Formula & Space group & System & expt. & Theory & Remark & Result \\
\hline
rhombohedral AgF4 & R-3m & - & - & PBE & - & density 3.19 g/cm³; energy above competing phases 38 meV/atom; cohesive energy 2.22 eV/atom; states at Fermi level 0.89 per eV per atom \\
tetragonal CsCuWSe4 & I-4 & - & - & HSE06 & - & calculated band gap 2.10 eV \\
Ba3As2 & P-3m1 & - & - & PBE & - & volume 38.5 Å³ per atom \\
rhombohedral iridium hexafluoride (IrF6) & R-3 & - & - & HSE06 & - & calculated band gap 3.14 eV \\
orthorhombic HfNi3Be2 & Imma & - & - & r2SCAN & - & volume 11.2 Å³ per atom \\
Li3Sc3Te2O12 & R3 & - & - & r2SCAN+rVV10 & - & density 4.62 g/cm³; energy above competing phases 35 meV/atom; cohesive energy 5.34 eV/atom \\
monoclinic SrLaCrTaO6 & P21 & - & - & r2SCAN & - & largest atomic moment 3.00 μB; magnetisation 0.00 T; lead of parallel spins over the best other order -11 meV per magnetic atom \\
orthorhombic GeReF8 & C2221 & - & - & r2SCAN & - & largest atomic moment 1.30 μB; magnetisation 0.00 T; lead of parallel spins over the best other order -61 meV per magnetic atom \\
tetragonal GeSi2O6 & I-42d & - & - & r2SCAN & - & density 2.75 g/cm³; energy above competing phases 45 meV/atom; cohesive energy 5.91 eV/atom \\
tetragonal lithium dihydrogen phosphate (LiH2PO4) & P42cm & - & LiH2PO4 (Pna21): density 2.03 g/cm³ & r2SCAN+D4 & - & density 2.23 g/cm³; energy above competing phases 36 meV/atom \\
rhombohedral MnMo2O7 & R-3 & - & - & r2SCAN+U & - & volume 19.6 Å³ per atom \\
YAu9 & C2/m & - & - & r2SCAN & - & density 16.78 g/cm³; energy above competing phases 25 meV/atom; cohesive energy 3.78 eV/atom; states at Fermi level 0.30 per eV per atom \\
NaMnB2O5 & P1 & - & - & r2SCAN+U & - & magnetic moment 0.44 μB per atom \\
TiClF3 & C2/m & - & - & r2SCAN+rVV10 & - & formation energy -3.22 eV per atom \\
UGeS & P4/nmm & - & volume 20.11 Å³/atom (diffraction) & r2SCAN & - & volume 21.1 Å³ per atom \\
cubic LuAg2Al & Fm-3m & - & - & r2SCAN & - & volume 18.8 Å³ per atom \\
orthorhombic Fe4Ni5Ge3 & Imm2 & - & - & r2SCAN & - & density 8.70 g/cm³; cohesive energy 4.61 eV/atom; states at Fermi level 0.552 per eV per atom \\
PuO2(OH)2 & Pc & - & - & r2SCAN+rVV10 & - & volume 12.0 Å³ per atom \\
KLaTe4 & P4/nbm & - & - & r2SCAN & - & density 5.21 g/cm³; energy above competing phases -7 meV/atom \\
hexagonal Ni6ZnSn & P-6m2 & - & - & r2SCAN & - & shear modulus 69.8 GPa; Young's modulus 186 GPa \\
tetragonal Zr5RuSn2 & I4/mcm & - & - & r2SCAN & the magnetic order is undecided & magnetic moment 0.12 μB per atom \\
tetragonal LaScCu4Si4 & P4/mmm & no spin & - & r2SCAN & - & volume 15.8 Å³ per atom \\
tetragonal NaAlSi2O6 & P-4 & - & NaAlSi2O6 (C2/c): volume 10.02 Å³/atom (64 K, diffraction) & r2SCAN & - & volume 14.2 Å³ per atom \\
orthorhombic Cs2LiYSb2 & Ibam & - & - & r2SCAN & - & volume 40.1 Å³ per atom \\
orthorhombic Tl2BaHgSe4 & I222 & - & - & r2SCAN+rVV10 & - & shear modulus 21 GPa; Young's modulus 54 GPa \\
elpasolite Cs2NaScF6 & - & - & - & HSE06 & - & calculated least direct gap 9.43 eV; density 4.21 g/cm³; energy above competing phases -28 meV/atom \\
tetragonal Cu2FeI4 & I-42m & - & - & r2SCAN+rVV10 & - & largest atomic moment 3.38 μB; magnetisation 0.00 T; lead of parallel spins over the best other order -8 meV per magnetic atom \\
hexagonal CeCo3B2 & P6/mmm & no spin & - & r2SCAN & - & density 8.65 g/cm³; cohesive energy 5.47 eV/atom; states at Fermi level 0.42 per eV per atom \\
hexagonal TlLuF6 & P-6 & - & - & r2SCAN & - & volume 12.8 Å³ per atom \\
lautite (CuAsS) & Pnma & - & CuAsS (lautite, Pna21): density 4.9 g/cm³ & r2SCAN & - & density 4.90 g/cm³; energy above competing phases -14 meV/atom; cohesive energy 3.47 eV/atom \\
CaFe2S4 & Cccm & - & - & r2SCAN & - & magnetic moment 0.00 μB per atom \\
tetragonal GdScSb & P4/nmm & - & - & r2SCAN & - & density 6.83 g/cm³; energy above competing phases -42 meV/atom; cohesive energy 4.52 eV/atom; states at Fermi level 0.51 per eV per atom \\